Computed values

| formula | symmetry | system | experiment | theory | theoretical Eg^dir [eV] |
|---|---|---|---|---|---|
| ordered Sn0.2Si0.8C | No. 156 | (11-20) biaxial strain, ε = +1% | - | B3LYP | 3.774 |
| InGa2PAs2 | No. 156 | - | - | r2SCANh | 0.702 |
| rutile hafnium oxide | - | +2% biaxial strain in (001), no Poisson relaxation | unstrained HfO2 (phase not stated): smallest direct gap 5.9 eV | LAK | 4.435 |
| cubic perovskite lead metastannate | No. 221 | - | PbSnO3 (Fd-3m): band gap 2.8 eV (powder, UV-vis diffuse reflectance) | HSE06 hybrid DFT | 4.164 |
| ordered Ge0.25Si0.75O2 | No. 143 | (10-10) biaxial strain, ε = -1% | - | DFT (PBE) | 4.507 |
| SrPbZr2O6 | Pmm2 | +0.8% biaxial strain in the (010) plane | - | r2SCAN meta-GGA | 3.845 |
| HfGe2Si3N8 | No. 8 | - | - | DFT (PBEsol) | 1.532 |
| Ba2BiTaO6 | R-3 | +2% biaxial strain in the (0001) plane, other dimensions held | Ba2BiTaO6 (R-3): band gap 3.2 eV (film, 40 nm, optical absorption) | DFT (PBEsol) | 2.555 |